La3CuSiSe7 [#173] by vdW-DF3-opt1 => formation energy -1.5 eV per atom
SeOF2 [#1], under 2 GPa pressure by rVV10 => volume 15 Å³ per atom [experimental value: SeOF2 (Pca21) at ambient pressure: volume = 16.44 Å³/atom (diffraction)]